DFT results

At the r2SCAN+D3(BJ) level, rhombohedral In3N2 (R-3m, No. 166) (remark: without LO-TO splitting) shows a top optical phonon of 473 cm⁻¹.
At the PBEsol level, kotulskite (PdTe) (+2.4% uniaxial strain along [1-100]) shows a volume of 21.1 Å³ per atom. Experiment gives unstrained PdTe (P63/mmc) a volume of 21.17 Å³/atom (diffraction).
At the PET-OMAD-S+D3(BJ) (machine-learned potential) level, GaAl2P2Sb (Imm2) (remark: without LO-TO splitting) shows a top optical phonon of 428 cm⁻¹.
At the r²SCAN level, Mg2ZnO3 (P42/mmc) shows a mean lattice thermal conductivity at 300 K of 26.93 W/(m K), a lattice thermal conductivity across the c axis at 300 K of 24.77 W/(m K), a lattice thermal conductivity along the c axis at 300 K of 31.25 W/(m K) and a mean lattice thermal conductivity at 300 K with a single isotope of each element of 28.23 W/(m K).
At the TPSS level, 3C-SiC (F-43m) (remark: doubtful: it includes the strain energy of another functional's geometry) shows an energy relative to the P63mc structure of 0.52 meV/atom.
At the PET-OMat-S (machine-learned potential) level, trigonal ZrTiSn2C4 (P3m1, No. 156) shows a shear modulus (Hill average) of 48.70 GPa, a Young's modulus (Hill average) of 130.0 GPa, an elastic constant C11 of 228.7 GPa, an elastic constant C12 of 98.54 GPa, an elastic constant C13 of 73.01 GPa and an elastic constant C33 of 234.8 GPa.
According to rVV10, trigonal HfSn2Te6 (P-3m1, No. 164) has a density of states within about 0.2 eV of the Fermi level of 0.522 states/eV per atom.
According to PBEsol, tetragonal MgZnTe2 (P-4m2, No. 115) (-1.5% biaxial strain in the (001) plane) has a volume of 30.1 Å³ per atom.
At the PET-OMAD-S (machine-learned potential) level, cubic SrCaAuSb (F-43m, No. 216) (remark: without LO-TO splitting) shows a top optical phonon of 154 cm⁻¹.
According to BEEF-vdW, B4P3Sb (P3m1) (+1% uniaxial strain along [1-100]) (remark: doubtful: the smearing may have much effect on the result; without LO-TO splitting) has a top optical phonon of 781 cm⁻¹.
At the HSE06 level, tetragonal AlB2N3 (P-4m2, No. 115) (+1.5% biaxial strain in the (001) plane) shows a strain normal to the (001) plane of -0.823 %.
According to r²SCAN, monoclinic ZnCd2Se3 (Cc, No. 9) has a density of 5.479 g/cm³, a mean distance to the nearest neighbour of 2.522 Å, a lattice constant a of 7.306 Å, a lattice constant b of 12.71 Å, a lattice constant c of 7.283 Å and a β of the conventional cell of 109.1 °.
According to PET-MAD-S 1.6 (machine-learned potential), LiThNS (R-3m) has an elastic constant C44 of 56.89 GPa, a Poisson's ratio (Hill average) of 0.253, a longitudinal speed of sound in a polycrystal of 4.791 km/s, a transverse speed of sound in a polycrystal of 2.754 km/s and an elastic Debye temperature of 348.8 K.
At the r2SCAN+D3(BJ) level, orthorhombic Bi2S3 (+0.75% biaxial strain in the (100) plane) shows a longest distance from S to its first shell of neighbours of 3.011 Å and a strain normal to the (100) plane of -0.682 %.
At the r²SCAN level, Hf5Pt3 (P-4m2) (+3% uniaxial strain along [001]) shows a lattice constant a of 5.266 Å, a lattice constant c of 5.436 Å, a density of 16.28 g/cm³, a mean distance to the nearest neighbour of 2.713 Å, a shortest distance from Hf to its first shell of neighbours of 2.623 Å and a longest distance from Hf to its first shell of neighbours of 3.430 Å.
At the r2SCAN-L level, tetragonal TiAu4 (I4/m, No. 87) shows a density of states within about 0.2 eV of the Fermi level of 0.732 states/eV per atom.
According to r²SCAN, orthorhombic BeZnCd2SeTe3 (Amm2, No. 38) has a mean electron mass of 0.13 electron masses.
According to PET-OMat-S (machine-learned potential), orthorhombic Ta4CoCuAl4 (Amm2, No. 38) (remark: without LO-TO splitting) has a top optical phonon of 344 cm⁻¹.
At the HSE06 level, trigonal SrSn2Te3 (P-3m1, No. 164) shows a lowest optical phonon at the zone centre (negative if imaginary) of 26.63 cm⁻¹.
According to PBEsol, rhombohedral In7P6Sb (R3m, No. 160) (+4.5% shear strain between [1-100] and [11-20]) (remark: without LO-TO splitting) has a top optical phonon of 325 cm⁻¹.
At the LDA level, cubic MgZrRu4 (F-43m, No. 216) shows a volume of 15.3 Å³ per atom.
According to r2SCAN+rVV10, hexagonal CaIrB (P-6m2, No. 187) has a volume of 16.7 Å³ per atom.
According to r²SCAN, monoclinic LaLuY2O6 (Pm, No. 6) (+0.5% uniaxial strain along [100]) has a longest distance from Y to its first shell of neighbours of 2.556 Å and a mean transverse strain of -0.127 %.
According to r²SCAN, orthorhombic BaCa3S4 (Cmmm, No. 65) (+3% shear strain between [001] and [100]) has a mean distance to the nearest neighbour of 2.860 Å, a shortest distance from Ba to its first shell of neighbours of 3.024 Å and a longest distance from Ba to its first shell of neighbours of 3.106 Å.